First-principles data

Q: What does r2SCAN give for Co2PtCu (space group P4mm)?
A: The total magnetic moment per atom is 1.02 Bohr magnetons per atom.

Q: What does PET-OMat-S (machine-learned potential) give for rhombohedral Pb$_{4}$GeS$_{2}$Se$_{3}$ (space group R3m)?
A: The average volume per atom is 27.5 Å^3/atom.

Q: What does rVV10 give for triclinic C$_{6}$Cl$_{8}$O$_{4}$ (space group P-1) (at 3 GPa)?
A: The average volume per atom is 15.7 Å^3/atom.

Task: estimate the PBEsol result for LaGaAsBi (space group C2221) (on the lattice of LaGaSbBi) (remark: doubtful).
Answer: density of states within about 0.2 eV of the Fermi energy 0.081 states/eV per atom

Q: What does rev-vdW-DF2 give for tetragonal InSrN (space group P4/nmm)?
A: The average volume per atom is 20.8 Å^3/atom.

Q: What does rev-vdW-DF2 give for monoclinic HgN$_{6}$ (space group P2$_{1}$/c)?
A: The average volume per atom is 16.7 Å^3/atom.

Q: What does SCAN+rVV10 give for monoclinic ZrMgK$_{2}$Se$_{3}$S (space group C2/m) (C2/m order with 44% unlike pairs) (remark: doubtful: it includes the strain energy of another functional's geometry)?
A: The formation enthalpy is -1.58 eV/atom.

Task: estimate the N12 result for monoclinic Sn$_{4}$SeS$_{3}$ (space group Pm) (-3.6% biaxial strain in the (010) plane).
Answer: average volume per atom 23.5 Å^3/atom

Q: What does HSE06 give for rhombohedral Li$_{2}$GeF$_{6}$ (space group R3)?
A: The average volume per atom is 10.9 Å^3/atom.
In experiments on Li2GeF6 (P321), the volume is 10.48 Å³/atom (diffraction).

Task: estimate the r2SCAN result for trigonal Ni$_{2}$Rh$_{7}$ (space group P-31m).
Answer: density of states within about 0.2 eV of the Fermi energy 1.302 states/eV per atom, spin polarization near the Fermi level 5.41 %, modulus of rigidity (Hill average) 134.2 GPa, Hill-averaged Young's modulus 341.4 GPa, elastic stiffness c11 471.2 GPa and elastic stiffness c12 164.9 GPa

Task: estimate the r2SCAN result for tetragonal Pt$_{9}$Pd$_{2}$Mn (space group P4/mmm).
Answer: formation enthalpy -0.20 eV/atom

Task: estimate the HSE06 result for orthorhombic Bi$_{2}$Se$_{3}$ (space group Pnma) (+1.5% uniaxial strain along [010]).
Answer: calculated E$_{g}$^dir 1.480 eV
In the lab, unstrained Bi2Se3 (tetradymite type, R-3m) shows a band gap of 0.28 eV.

Task: estimate the LDA result for monoclinic Ru$_{2}$LiNaSe$_{6}$ (space group C2) (remark: doubtful: it includes the strain energy of another functional's geometry).
Answer: formation enthalpy -0.42 eV/atom

Q: What does HSE06 give for CsGeTaS5 (space group P-1) (+3.6% biaxial strain in the (001) plane)?
A: The calculated band gap is 2.04 eV.
In the lab, unstrained CsGeTaS5 (triclinic) shows a band gap of 1.99 eV.

Q: What does PBEsol give for triclinic Ga$_{3}$ScLa$_{4}$O$_{12}$ (space group P-1) (on the lattice of La4AlGa3O12)?
A: The elastic Debye temperature θ$_{D}$ is 518.5 K.

Q: What does GAM give for Cu2AlGaO4 (space group R-3m)?
A: The formation enthalpy is -1.38 eV/atom.

Task: estimate the HSE06 result for monoclinic HgZnMg$_{2}$Te$_{4}$ (space group Pm).
Answer: calculated band gap 1.86 eV

Task: estimate the HSE06 result for Ta4W5 (space group I4/mmm).
Answer: density of states within about 0.2 eV of the Fermi energy 0.532 states/eV per atom

Q: What does HSE06 give for YPt2NiGa4 (space group R-3m)?
A: The density of states within about 0.2 eV of the Fermi energy is 0.315 states/eV per atom.

Q: What does BEEF-vdW give for tetragonal Au$_{2}$USi$_{2}$ (space group P4/nmm) (remark: not the ground state)?
A: The density of states within about 0.2 eV of the Fermi energy is 1.245 states/eV per atom, the spin polarization near the Fermi level is 73.22 % and the largest local spin magnetic moment μ$_{spin}$ is 2.612 Bohr magnetons.
Experiment gives Au2USi2 (I4/mmm) an ordered moment of 0.9 μB (for U, give or take 0.1, in an up-up-down pattern of equal moments, at 2 K, by neutron diffraction and magnetisation, on a single crystal).

Q: What does r2SCAN give for tetragonal AlV$_{2}$ (space group I4/mmm) (on the lattice of Nb2Al)?
A: The elastic stiffness c13 is 29.29 GPa, the elastic stiffness c33 is 117.9 GPa, the elastic stiffness c44 is 66.97 GPa, the VRH Poisson's ratio is 0.155, the v$_{L}$ (polycrystal) is 5.390 km s⁻¹ and the speed of sound (shear waves, polycrystal) is 3.445 km s⁻¹.

Q: What does PET-OMat-S (machine-learned potential) give for hexagonal Al$_{3}$RuNb$_{2}$ (space group P6$_{3}$/mmc)?
A: The formation enthalpy is -0.47 eV/atom.

Task: estimate the DD-PBE0 result for triclinic C$_{20}$H$_{17}$ClN$_{2}$O$_{4}$ (space group P1) (at 1.5 GPa).
Answer: calculated band gap 5.18 eV

Task: estimate the AM05 result for tetragonal ZnCo$_{2}$Sc$_{3}$ (space group P4/mmm) (no spin).
Answer: density of states within about 0.4 eV of the Fermi energy 0.643 states/eV per atom